DFT results

formula & space group & system & theory & result & experiment \\
\hline
orthorhombic TeF$_{4}$ & P2$_{1}$2$_{1}$2$_{1}$ & - & r2SCAN+rVV10 & ΔE$_{f}$ -2.27 eV/atom & formation enthalpy -1032.2 kJ/mol (298 K) \\
monoclinic Ca$_{2}$Si$_{2}$AsP$_{3}$ & C2 & - & DFT-r2SCAN & total magnetic moment per atom 0.00 μB per atom & - \\
Co2Si & Pnma & (100) surface & DFT-r2SCAN & surface energy γ 2.34 J m-2 & - \\
orthorhombic BiCoO$_{3}$ & Pnma & - & r2SCANh & r²SCANh bandgap E$_{g}$ 1.60 eV; offset of the lowest direct bandgap above the fundamental bandgap with the r2SCANh hybrid functional 0.03 eV & BiCoO3 (tetragonal perovskite, P4mm): band gap 1.7 eV (powder, soft X-ray emission and absorption) \\
Rb2InGe4As7 & Cm & - & r2SCAN+rVV10 & bulk modulus 23 GPa & - \\
orthorhombic NbGaGe & Cmcm & - & DFT-r2SCAN & total magnetic moment per atom 0.00 μB per atom & - \\
orthorhombic MgRh$_{2}$P & Pnma & - & the RPA on a reaction (on r2SCAN's orbitals) & ΔE$_{RPA}$ for release of Mg(s) 0.79 eV per Mg atom & - \\
orthorhombic Ba$_{4}$Mn$_{3}$O$_{10}$ & Cmce & - & r2SCAN+U & bulk modulus 111 GPa & - \\